Simulation summary

1. CuAu (space group Pm-3m, no. 221): DFT-PBEsol volume 14.2 Å³/atom; vs expt.: CuAu (P4/mmm): volume 14.39 Å³/atom (diffraction)
2. AuCaAs (space group P-6m2, no. 187), +4.5% strain applied along the [1-100] axis: DFT-r2SCAN lowest optical phonon at the zone centre (negative if imaginary) 37.47 cm⁻¹
3. AlGaB2N4 (space group R3m, no. 160): HLE17 hole mass (harmonic mean over directions) 0.696 m_e
4. ScSeH (space group P-6m2): mTASK mean electron mass 0.41 m_e
5. CdCa4Ba (space group P4/mmm, no. 123): DFT-PBEsol volume 38.6 Å³/atom
6. IrKSe2 (space group R-3m, no. 166): DFT-PBEsol mean electron mass 0.30 m_e
7. Al4ZnSi (space group I41/amd, no. 141): DFT-PBEsol (remark: without LO-TO splitting) top optical phonon 335 cm-1
8. Ti4CuAg (space group P4/mmm): BEEF-vdW energy of formation -0.07 eV/atom
9. Cd5SeTe4 (space group R3m, no. 160): DFT-PBEsol (remark: without LO-TO splitting) top optical phonon 182 cm-1
10. CoSF (space group P3m1): rVV10 (remark: without LO-TO splitting) top optical phonon 461 cm-1
11. RuCaO4 (space group I41/a, no. 88), (001)-plane biaxial strain: -1%: DFT-HSE06 lowest optical phonon at the zone centre (negative if imaginary) 81.09 cm⁻¹
12. Y2O2Se (space group P-3m1, no. 164), (0001) plane strained biaxially by +3.6%, remaining dimensions unchanged: PET-OMat-S (machine-learned potential) energy relative to the unstrained cell 32.24 meV/atom, mean in-plane stress, positive in tension 7.453 GPa
13. PbCdSeTe (space group P3m1, no. 156): DFT-PBEsol volume 35.8 Å³/atom
14. Ag2HgGeTe4 (space group I-4), +0.75% biaxial strain in the (001) plane: MACE-MPA-0 (machine-learned potential) lowest optical phonon at the zone centre (negative if imaginary) 27.26 cm⁻¹
15. TiCu2Ag2Te4 (space group I-42m, no. 121), (001) plane strained biaxially by +1.5%, remaining dimensions unchanged: DFT-HSE06 calculated smallest direct gap 1.794 eV, energy relative to the unstrained cell 3.134 meV/atom, mean in-plane stress, positive in tension 1.202 GPa
16. orthorhombic TaLaO4, (100)-plane biaxial strain: -1.5%: DFT-r2SCAN volume 13.4 Å³/atom; vs expt.: unstrained TaLaO4 (Cmc21): volume 13.61 Å³/atom (diffraction)
17. MgCd5S4Se2 (space group P-3m1, no. 164): SCAN+rVV10 (remark: doubtful: it includes the strain energy of another functional's geometry) energy of formation -0.83 eV/atom
18. AgScSe2 (space group C2/m, no. 12): DFT-HSE06 highest zone-centre vibration of the computed cell 271.3 cm⁻¹
19. Na2Rh (space group Fm-3m), at 4 GPa: DFT (LDA) volume 20.4 Å³/atom
20. GaYI4 (space group C2/m, no. 12): TPSS calculated band gap 1.24 eV
21. Cu4AuZr (space group P6/mmm, no. 191): SevenNet-l3i5 (machine-learned potential) shear modulus (Hill average) 32.73 GPa, Young's modulus (Hill average) 90.01 GPa, elastic constant C11 184.8 GPa, elastic constant C12 109.5 GPa, elastic constant C13 81.45 GPa, elastic constant C33 169.8 GPa
22. L21 SnPd2Mn: DFT-r2SCAN lowest optical phonon at the zone centre (negative if imaginary) 103.3 cm⁻¹
23. ZnCs2GeTe4 (space group I-42m, no. 121): vdW-DF-C09 energy of formation -0.66 eV/atom
24. Ga2SbTe4 (space group I4/m, no. 87): GAM energy of formation -0.13 eV/atom
25. Ni3FeZr8 (space group P422, no. 89): MACE-MPA-0 (machine-learned potential) transverse speed of sound in a polycrystal 2.006 km/s, elastic Debye temperature 254.4 K
26. InYN2 (space group I-42d, no. 122): MACE-MPA-0 (machine-learned potential) lowest optical phonon at the zone centre (negative if imaginary) 119.9 cm⁻¹
27. In2BNP2 (space group Cm, no. 8), -0.75% strain applied along the [001] axis: revTPSS density of states within about 0.2 eV of the Fermi level 0.047 states/eV per atom
28. PtCrZr2 (space group Cmmm, no. 65): vdW-DF2 density of states within about 0.4 eV of the Fermi level 0.804 states/eV per atom, spin polarisation near the Fermi level -26.17 %, largest spin moment on one atom 0.704 μB
29. Co2Mo (space group Cmcm, no. 63), under 5 GPa pressure: r2SCAN+rVV10+SOC volume 11.5 Å³/atom
30. CsNaOsO4 (space group I-4): DFT-PBEsol mean electron mass 3.62 m_e
31. In2Cu4TiSc (space group P4/mmm, no. 123): SCAN volume 15.2 Å³/atom
32. NiGeO3 (space group R-3, no. 148): TASK mean electron mass 1.83 m_e